- Hg2ZnTe3, (010) film, about 13 Å thick ({110} on the underlying cubic axes), with Se for the outermost Te: r²SCAN+D3(BJ)-ATM ionization potential (IP) 5.18 eV
- tungsten disulphide (WS2) (space group P63/mmc), freestanding sheet, 2 layers: DFT-PBEsol ionization potential (IP) 5.31 eV; vs measured: WS2 (R3m): ionisation energy 5.74 eV (film, 1 layer)
- ordered Cd0.5Hg0.5Te (space group P3m1), (11-20) slab, 4.6 Å film: PBE+D3(BJ) ionization potential (IP) 5.27 eV
- bismuth(III) sulfide (Bi2S3) (space group R-3m), freestanding sheet, 2 layers: HSE06@PBE ionization potential (IP) 6.54 eV
- Hf2ZrPtS8, freestanding sheet: DFT-HSE06 ionization potential (IP) 6.77 eV
- TlAlPAs (space group P3m1), (11-20) slab, 8.2 Å film: DFT-PBE ionization potential (IP) 5.31 eV
- Pb2SSe (space group R-3m), (11-20) surface, 8.6 Å film: DFT-PBE ionization potential (IP) 4.75 eV
- ordered Sc0.5In0.25Ga0.25N (space group P4/mmm), (110) slab, 4.5 Å film: DFT-PBEsol ionization potential (IP) 4.05 eV
- chromium sulfur bromide (CrSBr), freestanding sheet: rev-vdW-DF2 ionization potential (IP) 5.90 eV
- In2Al2PAs3 (space group Cm), (010) surface, 4.1 Å film: DFT (LDA) ionization potential (IP) 5.55 eV
- hafnium orthosilicate (HfSiO4) (space group P-421m), (100) slab, 6.7 Å film: revTPSS ionization potential (IP) 7.79 eV
- H2CdO2 (space group P-3m1), freestanding sheet, 1 layer: PBEsol+D3(BJ) ionization potential (IP) 4.37 eV